Computed values

Li2CuNbS4 (P31) by r2SCAN => mean atomic volume 24.8 Å³ per atom
Hg3Tl (Pm-3m) by PBEsol => mean atomic volume 25.1 Å³ per atom; vs measured: volume = 24.72 Å³/atom (diffraction)
Bi4MgNb2O12 (I4/mmm) by r2SCAN => mean atomic volume 13.0 Å³ per atom
Ba2H2S (P-3m1) by r2SCAN => mean atomic volume 25.9 Å³ per atom
BaIrGe3 (I4mm) by r2SCAN => mean atomic volume 21.3 Å³ per atom
CsPd5PbS2 (P4/mmm) by PBEsol => mean atomic volume 19.6 Å³ per atom
NaBaScH6 (P-6) by r2SCAN+rVV10 => mean atomic volume 12.4 Å³ per atom
NaLiAl2Te4 (I-4) by r2SCAN => mean atomic volume 32.4 Å³ per atom
LiIO2F2 (Cmcm) by r2SCAN+rVV10 => mean atomic volume 12.9 Å³ per atom
SbOF (P21/c) by r2SCAN+D4 => mean atomic volume 16.8 Å³ per atom; vs measured: SbOF (Pnma): volume = 16.62 Å³/atom (diffraction)
Hg2NbF6 (C2/m), no spin by vdW-DF3-opt2 => mean atomic volume 17.1 Å³ per atom
HTeO2Cl (P212121) by r2SCAN+D4 => mean atomic volume 15.9 Å³ per atom
ScIr7 (Fm-3m) by r2SCAN => mean atomic volume 14.5 Å³ per atom
LiNi2Ga3 (P6/mmm) by r2SCAN => mean atomic volume 14.9 Å³ per atom
NbTeI (R3m) by r2SCAN+rVV10 => mean atomic volume 27.8 Å³ per atom
UV2O8 (Pmmn) by r2SCAN => mean atomic volume 12.9 Å³ per atom; vs measured: UV2O8 (Pnma): volume = 15.90 Å³/atom (diffraction)
Ti6PtCd (Pm-3) by r2SCAN => mean atomic volume 16.6 Å³ per atom
Th2SnO2 (I4/mmm) by r2SCAN => mean atomic volume 20.8 Å³ per atom
BaTiB2O6 (Pmn21) by r2SCAN => mean atomic volume 12.7 Å³ per atom; vs measured: BaTiB2O6 (R-3): volume = 11.92 Å³/atom (diffraction)
Na2PtSe2 (Cmc21) by r2SCAN => mean atomic volume 22.5 Å³ per atom
TlAgTiTe3 (P21/m) by r2SCAN => mean atomic volume 28.9 Å³ per atom
PdPb2 (Fm-3m) by PBEsol => mean atomic volume 24.9 Å³ per atom; vs measured: PdPb2 (I4/mcm): volume = 22.95 Å³/atom (diffraction)
Sc2Cr3O12 (Pbcn) by r2SCAN => mean atomic volume 13.5 Å³ per atom
SrGeCl4 (Pmn21) by r2SCAN+rVV10 => mean atomic volume 24.5 Å³ per atom